Task: estimate the hybrid DFT (HSE06) result for L21 TiFe2Ge.
Answer: formation energy -0.09 eV/atom

Q: What does DFT (r2SCAN) give for monoclinic Zr4SeS (C2/m)?
A: The formation energy is -1.13 eV/atom.

Task: estimate the DFT (r2SCAN) result for Cr3Si-type Mo3Si.
Answer: formation energy -0.32 eV/atom
As measured, it has a formation enthalpy of -116.4 kJ/mol (298 K, Knudsen effusion).

Task: estimate the DFT (r2SCAN) result for orthorhombic PbCaSr (Pnma).
Answer: formation energy -0.77 eV/atom

Q: What does rVV10 give for cubic Co4ZrMg (F-43m)?
A: The formation energy is -0.24 eV/atom.

Task: estimate the MACE-MPA-0 (machine-learned potential) result for trigonal LuGdO3 (P3m1) (periodic 1/1 multilayer).
Answer: formation energy -3.66 eV/atom

Task: estimate the hybrid DFT (HSE06) result for ZrTaV4 (Pmma) (2 + 2 superlattice).
Answer: formation energy -0.03 eV/atom

Task: estimate the BEEF-vdW result for AlB2-type NbB2.
Answer: formation energy -0.74 eV/atom
In experiments on NbB2 (P6/mmm), the formation enthalpy is -219 kJ/mol (298 K, calorimetry).

Q: What does MACE-MPA-0 (machine-learned potential) give for rhombohedral ZnNi2IrSc4 (R-3m)?
A: The formation energy is -0.61 eV/atom.

Task: estimate the DFT (r2SCAN) result for hexagonal Al2AsP (P-6m2) (periodic 3/3 multilayer).
Answer: formation energy -0.37 eV/atom

Task: estimate the PET-MAD-S 1.6 (machine-learned potential) result for monoclinic SbTeSe (C2/m).
Answer: formation energy -0.19 eV/atom

Q: What does SCAN+rVV10 give for trigonal Cd5ZnSeSTe4 (P3m1) (periodic 2/2 multilayer) (remark: doubtful: it includes the strain energy of another functional's geometry)?
A: The formation energy is -0.51 eV/atom.